- monoclinic Ca2Ir2SO5 [Cm, monoclinic]: SevenNet-l3i5 (machine-learned potential) B_0 124 GPa
- Hg4Te3S [P-43m]: DFT (PBEsol) B_0 45 GPa
- monoclinic PdPtAs4 [P21/c, monoclinic]: PET-OMAD-S (machine-learned potential) B_0 130 GPa
- Hf4C3N [Pm-3m]: SevenNet-0 (machine-learned potential) B_0 257 GPa
- B2 FeCo [Pm-3m]: DFT (PBE) B_0 190 GPa; vs experimental value: bulk modulus = 188 GPa (300 K)
- InAlO3 [R3m]: MACE-MPA-0 (machine-learned potential) B_0 178 GPa
- tetragonal Ni3Zn2Ga [P4/mmm, tetragonal]: DFT (PBE) B_0 148 GPa
- Al5As3Sb2 [R3m]: MACE-MPA-0 (machine-learned potential) B_0 64 GPa
- SnPbSi2Ge4 [Cm]: PET-OMAD-S (machine-learned potential) B_0 57 GPa
- monoclinic Ga2Al5PAs6 [Cm, monoclinic]: GFN1-xTB (tight binding) B_0 64 GPa
- cubic In4PN3 [P-43m, cubic]: PET-MAD-S 1.6 (machine-learned potential) B_0 112 GPa
- cubic Ta4SiC3 [Pm-3m, cubic]: MACE-MPA-0 (machine-learned potential) B_0 310 GPa